First-principles data

| Crystal | Space group | Theory | Mean atomic volume [Å3/atom] | observed |
|---|---|---|---|---|
| CaSr3Zn2 | P4mm | r2SCAN | 35.4 | - |
| Ag₃CuTi₂ | P6̄m2 | optB88-vdW | 16.2 | - |
| CdGeAsSb | Cc | r2SCAN | 28.3 | - |
| strontium oxide (SrO) | P6₃/mmc | PET-OMat-S (machine-learned potential) | 20.8 | SrO (Fm-3m): volume 17.18 Å³/atom (diffraction) |